{"compound": "TaNb5N6", "space_group": "P-62m, No. 189", "method": "HSEsol", "density of states within about 0.4 eV of the Fermi energy [states/eV per atom]": 0.143}
{"compound": "ZnAlAsSe", "space_group": "R3m, No. 160", "system": "(0001) plane strained biaxially by -1.5%", "method": "GGA-PBEsol", "average volume per atom [Å^3/atom]": 22}
{"compound": "BaSnO3", "space_group": "C2/m, No. 12", "method": "r²SCAN", "softest optical mode frequency at q = 0 (negative if unstable) [1/cm]": 54.57, "average high-frequency dielectric constant": 3.744, "zero-frequency electronic refractive index (directional average)": 1.935, "measured": "BaSnO3 (Pm-3m): refractive index 2.07 (single crystal, at 800 nm, melt-grown, ellipsometry); BaSnO3 (cubic perovskite, Pm-3m): electronic permittivity 4.3 (single crystal, 300 K, spectroscopic ellipsometry)"}
{"compound": "Na2HfCl2Br4", "space_group": "C2/m, No. 12", "system": "using the In2HfCl2Br4 cell parameters", "method": "DD-r²SCANH", "computed bandgap energy [eV]": 6.0}